{"compound": "Mn₂Zn₄As₂Te₃", "space_group": "I-4m2", "method": "HSE06", "calculated smallest direct gap [eV]": 1.35}
{"compound": "TlCuZrTe₃", "space_group": "Cmcm", "method": "HSEsol", "atomic volume [A^3/atom]": 27.3}
{"compound": "Cs₂TlF₅", "space_group": "P4/mmm", "method": "r²SCAN", "enthalpy of formation [eV/atom]": -2.55}
{"compound": "KThTa₂N₅", "space_group": "P4/mmm", "method": "HSE06 with spin-orbit coupling", "calculated band-gap energy [eV]": 0.34}
{"compound": "CaFeN₂", "space_group": "I-42d", "method": "PBE", "calculated band-gap energy [eV]": 0.00}
{"compound": "Mg₂Zr₄VN₈", "space_group": "I4/mmm", "method": "r²SCAN", "net magnetic moment μ [μB per atom]": 0.00}
{"compound": "K₃Fe₄O₈", "space_group": "P-4", "method": "r2SCAN+U", "enthalpy of formation [eV/atom]": -1.68}
{"compound": "Li2Mg(CO3)2", "space_group": "R-3", "method": "PBE0", "atomic volume [A^3/atom]": 9.3}
{"compound": "cubic zinc cyanide", "space_group": "P-43m", "method": "r2SCANh", "enthalpy of formation [eV/atom]": 0.16, "lab value": "Zn(CN)2 (phase not stated): formation enthalpy = 22.9 kcal/mol, or 0.199 eV/atom (single crystal, 298.15 K)"}
{"compound": "BaMn₂Cu₂Sb₃", "space_group": "P4mm", "method": "r²SCAN", "enthalpy of formation [eV/atom]": -0.37}
{"compound": "UO2Cl2", "space_group": "Pnma", "method": "PBE", "enthalpy of formation [eV/atom]": -2.40, "lab value": "formation enthalpy = -1243.2 kJ/mol (powder, 298.15 K, solution calorimetry)"}
{"compound": "sodium metavanadate", "space_group": "P4mm", "method": "HSE06", "calculated band-gap energy [eV]": 1.16, "lab value": "NaVO3 (C2/c): band gap = 3.1 eV (powder, 295 K, diffuse reflectance)"}
{"compound": "YAlGeO₅", "space_group": "Pbam", "method": "r²SCAN", "enthalpy of formation [eV/atom]": -3.00}
{"compound": "Yb6Ni3Al7O24", "space_group": "C2/c", "method": "r2SCAN+U", "crystal density [g/cm³]": 6.92, "signed distance to the hull of all other phases (positive above) [meV atom⁻¹]": 36}
{"compound": "Sr₅NiZn₄", "space_group": "P-1", "method": "r²SCAN", "net magnetic moment μ [μB per atom]": 0.00}
{"compound": "LiCrS₂", "space_group": "R-3m", "method": "r²SCAN", "calculated smallest direct gap [eV]": 2.03}